Q: What does GGA-PBEsol give for PdIn2F6 (Fm-3m)?
A: The electron effective mass is 1.53 electron masses.

Q: What does LAK give for BAl3P2As2 (Pmm2)?
A: The electron effective mass is 0.37 electron masses.

Q: What does GGA-PBEsol give for B8 MgTe ((11-20) biaxial strain, ε = +3%)?
A: The calculated smallest direct gap is 1.661 eV.
In the lab, unstrained MgTe (F-43m) shows a band gap of 3.6 eV.

Q: What does OFR2 give for AgAuInAlS2Se2 (C2) (remark: doubtful: the cell and its end members may not have kept one structure)?
A: The energy of mixing from Au2InAlS2Se2 and Ag2InAlS2Se2 in the C2 structure is 8.889 meV/atom.

Task: estimate the GGA-PBEsol result for SrMgCu2Zn2 (P-3m1).
Answer: formation energy -0.15 eV per atom

Task: estimate the optB88-vdW result for Ta2MoGa (P4/mmm).
Answer: density of states within about 0.2 eV of the Fermi level 0.643 states/eV per atom

Task: estimate the HSE result for NaZn2AlS4 (I-42m).
Answer: calculated band gap 3.58 eV

Task: estimate the SevenNet-l3i5 (machine-learned potential) result for MgHfAg4 (Cmmm) (at 6 GPa).
Answer: lowest optical phonon at the zone centre (negative if imaginary) -33.06 cm⁻¹